DFT results

trigonal ZrHf$_2$C$_3$(10-10) surface [P-3m1], thickness t = 11.3 Å | optB88-vdW | work function: 4.14 eV
monoclinic GaInSeTe [Cm] | PBE+D3(BJ) | lowest optical phonon at the zone centre (negative if imaginary): 36.53 cm⁻¹
monoclinic BiSbTe$_3$ [P2$_1$/m], 2D form, 2-layer-thick film | DFT (LDA) | electron affinity: 4.65 eV
hexagonal NbTaN$_2$(11-20) surface [P-6m2], thickness t = 5.9 Å | DFT-PBEsol | mean distance to the nearest neighbour: 2.059 Å | distance between the film's outermost nuclei: 4.358 Å | shortest distance between two atoms: 1.994 Å
hexagonal WSiC$_2$ [P6$_3$mc], Al substitutional on Si, 1 out of 8 | DFT-r2SCAN | density of states within about 0.4 eV of the Fermi level: 0.360 states/eV per atom
monoclinic Mo$_5$W$_3$N$_8$ [Pm], neutral vacancy on the Mo sublattice (site 4 of 5), 32 atoms per supercell, pure elements as reference | DFT (LDA) | formation energy: 1.00 eV
trigonal Al$_2$GaAs$_3$ [P3m1], neutral native Al interstitial, 36 atoms per supercell, pure elements as reference | DFT (LDA) (remark: doubtful: it includes the strain energy of another functional's geometry) | formation energy: 2.28 eV
trigonal Zn$_8$S$_7$Se [P3m1], Cl substitutional on S (site 2 of 7), 14.3% Cl-doped | DFT-PBEsol | lattice constant a: 3.817 Å | lattice constant c: 25.86 Å | mean distance from the doped site to its 4 nearest neighbours: 2.625 Å | change in volume per atom: 3.910 %
orthorhombic Ga$_2$InAs$_3$(010) surface [Imm2], thickness t = 18.3 Å | DFT (LDA) | mean distance to the nearest neighbour: 2.456 Å | distance between the film's outermost nuclei: 16.95 Å | shortest distance between two atoms: 2.413 Å
wurtzite BP(10-10) surface, thickness t = 5.5 Å | DFT-HSE06 | calculated smallest direct gap: 2.538 eV; vs observed: BP (F-43m): smallest direct gap = 4.25 eV (film, photo- and electroreflectance)
monoclinic ZrHf$_2$Se$_6$ [C2/m] | PBE+D3(BJ) | volume: 24.3 Å³ per atom
tetragonal CuNiFeCr(110) surface [P4mm], thickness t = 5.2 Å | DFT-PBEsol (remark: doubtful) | mean distance to the nearest neighbour: 2.426 Å | distance between the film's outermost nuclei: 3.501 Å | shortest distance between two atoms: 2.391 Å
TiMgSnTe$_4$, Bi substitutional on Sn in a sheet, 1 out of 4 | MACE-MPA-0 (machine-learned potential) | substitution energy: 0.40 eV
AlOCl [Pmmn], sheet, 1 layer | PBE+D3(BJ) | calculated smallest direct gap: 6.153 eV
monoclinic FeCuCl$_4$ [C2/m] | rev-vdW-DF2 | lattice constant a: 11.60 Å | lattice constant b: 3.437 Å | lattice constant c: 6.308 Å | density: 3.479 g/cm³ | mean distance to the nearest neighbour: 2.396 Å | β of the conventional cell: 97.55 °
cubic Mo(110) surface [Im-3m], thickness t = 17.9 Å | r2SCAN+rVV10 | work function: 4.70 eV; vs observed: work function = 4.95 eV ((110) face)